Calculated properties

N4 Ta1 Zr3 [Pmm2, #25] by r²SCAN+SOC -> enthalpy of formation -1.72 eV atom⁻¹
Y2SnSe4 [C2/m] by HSE06 hybrid DFT -> first-shell ⟨d⟩ at the Se site 2.929 Å
Al2 Mg2 Ni3 Pd1 [I4mm, #107] by PET-OMat-S (machine-learned potential) -> bulk modulus 112 GPa
Cs1 O3 Rb1 Sn2 [R3̄m, #166], P = 1.5 GPa by r2SCAN meta-GGA (remark: without LO-TO splitting) -> highest Γ-point phonon frequency 710 cm^-1
Ba2 Ge3 Pd2 Si3 [C2, #5] by PET-OMat-S (machine-learned potential) -> bulk modulus 69 GPa
C2 Sb1 Sc4 Te1 [P6̄m2, #187] by SevenNet-0 (machine-learned potential) -> bulk modulus 81 GPa
H2 Pd1 Rb2 [I4/mmm, #139] by DFT (PBEsol) -> average volume per atom 22.7 Å³/atom
Cd2 Hg1 Se4 Zn1 [P4̄m2, #115] by PET-MAD-S 1.6 (machine-learned potential) -> elastic constant C44 25.81 GPa, Poisson's ratio (Hill) 0.339, polycrystalline longitudinal sound velocity 3.499 km/s, isotropic aggregate V_S 1.728 km/s, Debye temperature from elastic constants 191.5 K
Al3 Cu1 Fe2 [P4/mmm, #123], uniaxial strain ε = -1.5% along [110] by TM -> computed band gap 0.00 eV
B1 Ga1 Li2 S4 [I4̄, #82] by MACE-MPA-0+D3(BJ) (machine-learned potential) -> bulk modulus 64 GPa
Mg3CdTeS3 [R3m] by r2SCAN meta-GGA -> enthalpy of formation -1.28 eV atom⁻¹
Mg1 Te1 [Fm3̄m, #225] by optB88-vdW -> average volume per atom 27.2 Å³/atom; vs measured: Mg1 Te1 (P63mc): volume = 33.00 Å³/atom (diffraction)